compound & symmetry & case & measured & functional & result \\
\hline
Ti2Nb2C3 & R-3m & - & - & PBEsol & average volume per atom 11.8 Å^3/atom \\
Li$_4$HgP$_2$ & R$\bar{3}$m, rhombohedral & - & - & PBEsol & electron effective mass 0.44 m₀ \\
Ta$_5$Mn$_3$ & P4/mmm, tetragonal & uniaxially strained by +0.75% along [001] & - & r2SCAN & electronic density of states near the Fermi level (within about 0.2 eV) 0.313 states/eV per atom; E(ε) − E(0) 0.810 meV/atom; uniaxial normal stress (compression negative) 2.382 GPa \\
Mn$_2$AlB$_2$ MAB phase & - & uniaxially strained by -1% along [001] & unstrained Mn2AlB2 (Cmmm): band gap = 0 eV (metallic, no gap) & PBEsol+DMFT & calculated bandgap energy 0.00 eV \\